Simulation summary

monoclinic Cu5In (C2/m, #12), (001) in-plane biaxial strain of -1.5%; PET-OMat-S (machine-learned potential); volume 13.2 Å³ per atom
tetragonal CeCoGe3 (I4mm, #107), -0.5% uniaxial deformation along [100]; HSE06; volume 17.4 Å³ per atom [lab value: unstrained CeCoGe3 (I4mm): volume = 18.34 Å³/atom (diffraction)]
MgSnNi2 (Fm-3m); LDA; volume 13.6 Å³ per atom [lab value: volume = 14.17 Å³/atom (diffraction)]
cubic Pt (Fm-3m, #225), +3% uniaxial deformation along [111]; PET-MAD-S 1.6 (machine-learned potential); volume 15.5 Å³ per atom [lab value: unstrained Pt (Fm-3m): volume = 15.08 Å³/atom (diffraction)]
trigonal RbSrRhF6 (P312, #149); HISS; volume 17.3 Å³ per atom
orthorhombic ordered Mg0.8Hg0.2Se0.4Te0.6 (Imm2, #44); PBEsol; volume 30.5 Å³ per atom
rhombohedral Au2Mg3 (R-3m, #166); PET-MAD-S 1.6 (machine-learned potential); volume 19.6 Å³ per atom
NaCl-type HfC; HISS+SOC; volume 12.4 Å³ per atom
cubic V6IrGa (Pm-3, #200); r2SCAN; volume 13.4 Å³ per atom
AlPS2TeSe (P1), 1 + 1 superlattice; PET-OMAD-S (machine-learned potential); volume 25.4 Å³ per atom
full-Heusler MnFe2Ge; HSE06 (remark: doubtful); volume 13.7 Å³ per atom
hexagonal ordered Sc2In0.5Ga0.5C (P-6m2, #187); r2SCAN-L; volume 17.9 Å³ per atom
tetragonal LaMo5 (P4/mmm, #123); rev-vdW-DF2; volume 18.2 Å³ per atom
tetragonal Ti4IrPt (P4/mmm, #123); PBEsol; volume 15.2 Å³ per atom
InTeS (Cmcm), at 3 GPa; PBEsol; volume 24.1 Å³ per atom
InGaAl2P4 (Cm), -4.5% biaxial strain in the (001) plane; GFN1-xTB (tight binding); volume 21.6 Å³ per atom
tetragonal BeZnGe2As4 (I-42m, #121); r2SCAN0+SOC; volume 20.8 Å³ per atom
cubic Sr2AuAs (Fm-3m, #225); r2SCAN; volume 27.6 Å³ per atom
NiAs-type NbS, (10-10) in-plane biaxial strain of +3%; MACE-MPA-0 (machine-learned potential); volume 16.1 Å³ per atom [lab value: unstrained NbS (P63/mmc): volume = 15.42 Å³/atom (diffraction)]
trigonal Ag2TiF6 (P-31m, #162); LDA+U (remark: doubtful: it relaxed to a cell whose proportions differ from the given one's by over 8%); volume 13.4 Å³ per atom
trigonal Sc2InN3 (P-3m1, #164), at 2 GPa; r2SCAN0; volume 11.6 Å³ per atom
monoclinic PtSeTe (C2/m, #12); HSE06+D3(BJ); volume 21.5 Å³ per atom
monoclinic ordered Si0.5Ge0.375Sn0.125 (Cm, #8), (001) in-plane biaxial strain of -3%; HSEsol; volume 22.0 Å³ per atom
orthorhombic Y2Rh2Cu (Immm, #71); HSEsol; volume 18.7 Å³ per atom
tetragonal Ru2CoAl3 (P4/mmm, #123); optB88-vdW; volume 12.9 Å³ per atom
orthorhombic ordered In0.4Ga0.6As0.2Sb0.8 (Imm2, #44); r2SCAN; volume 30.0 Å³ per atom
hexagonal HfAl2 (P6/mmm, #191); r2SCAN; volume 17.4 Å³ per atom
t-HfO2; LDA; volume 10.6 Å³ per atom [lab value: HfO2 (P21/c): volume = 11.53 Å³/atom (diffraction)]
monoclinic ordered Zn0.5Cd0.5As2 (P2/m, #10); MACE-MPA-0 (machine-learned potential); volume 21.7 Å³ per atom
Pt2Au (I4/mmm); HSE06; volume 15.9 Å³ per atom
monoclinic AsSI (P2_1/m, #11); r2SCAN+D4; volume 29.7 Å³ per atom
cubic CuIn4 (Pm-3m, #221); rev-vdW-DF2; volume 26.6 Å³ per atom